Calculated properties

[GGA-PBE] Ni3PtSb4Y4 [P-43m, #215]: mass density = 7.566 g/cc, average distance from each atom to its closest neighbor = 2.777 Å, lattice parameter a = 6.435 Å, average bond length from Ni to its 8 closest atoms = 2.772 Å, average bond length from Pt to its 8 closest atoms = 2.831 Å
[GGA-PBEsol] Co2B (dicobalt boride) [I4/mcm, #140], (101)-oriented surface, 7.9 Å film: average distance from each atom to its closest neighbor = 2.054 Å, slab thickness d between the centres of the outermost atoms = 6.744 Å, shortest interatomic contact = 2.015 Å
[r²SCAN] HfN (hafnium nitride) [I4/mmm, #139], neutral missing Hf atom, under +0.75% of biaxial strain in the (001) plane, 32-atom cell, N-rich: formation enthalpy = -2.06 eV
[GGA-PBEsol] ferroelectric orthorhombic zirconia, (100)-oriented surface, 10.6 Å film: electron affinity = 3.45 eV [experiment: ZrO2 (phase not stated): electron affinity 2.5 eV]
[PBE+D3(BJ)] SnO (tin monoxide) [Pmn2_1, #31], 2D form, 1 layer: cleavage energy Ecl = 0.39 J m-2
[GGA-PBEsol] NiSi [Pmmn], (001) surface, 9.4 Å film: surface formation energy = 2.15 J m-2
[PBE+D3(BJ)] β-titanium tribromide [P6_3/mcm, #193], Hf substitutional on Ti, 1 in 6: mean density of states in a window of roughly ±0.4 eV centred on EF = 0.473 states/eV per atom, spin polarisation near the Fermi level = 58.26 %, net spin magnetisation per cell = 1.998 μ_B, highest spin moment of any atom = 0.696 μ_B
[GGA-PBEsol] GaAl3N4 [P3m1], neutral Ga-on-Al antisite (site 1 of 3), under +3% of biaxial strain in the (0001) plane, 32-atom cell: mean outward displacement of first-shell atoms from the defect site = 0.043 Å, max. displacement of host atoms = 0.053 Å
[LDA] CSi5 [I-4m2, #119], (100)-oriented surface, 5.4 Å film, hydrogen-capped: VBM depth below vacuum = 4.15 eV
[r²SCAN] ordered Hf0.875Zr0.125C [P4/mmm, #123]: mean density of states in a window of roughly ±0.4 eV centred on EF = 0.112 states/eV per atom
[PET-OMat-S (machine-learned potential)] HfNi2Sn2Ti [Pmn2_1, #31]: G_VRH = 71.23 GPa, Young's modulus (Voigt–Reuss–Hill average) = 179.3 GPa, Hill-averaged Poisson ratio = 0.259, longitudinal sound velocity vl (polycrystalline) = 4.984 km/s, polycrystalline transverse sound velocity = 2.844 km/s, Debye characteristic temperature from elastic data = 357.3 K
[GGA-PBEsol] AuAg3 [P63/mmc], (0001) surface, 11.8 Å film: vacuum work function = 4.72 eV
[LDA] Li (lithium) [Im-3m, #229]: mean density of states in a window of roughly ±0.4 eV centred on EF = 0.494 states/eV per atom
[GGA-PBE] AgAlCu, (100)-oriented film, about 8 Å thick, with Pt for the outermost Ag: average distance from each atom to its closest neighbor = 2.555 Å, out-of-plane distance between the outermost atoms = 6.465 Å, distance from a substituent to the closest unsubstituted atom of the slab = 2.517 Å
[GGA-PBEsol] orthorhombic-I HfO2 [Pbca]: lattice parameter a = 5.133 Å, lattice parameter b = 5.249 Å, length of lattice vector c = 10.06 Å, mass density = 10.31 g/cc, average distance from each atom to its closest neighbor = 2.081 Å, shortest interatomic contact = 2.038 Å [experiment: a = 5.06, b = 10.017, c = 5.228 Å (diffraction, on the paper's own axes); HfO2 (phase not stated): density 10.2 g/cm³]
[GGA-PBEsol] AlP, (110) film, about 12 Å thick: electron affinity = 4.60 eV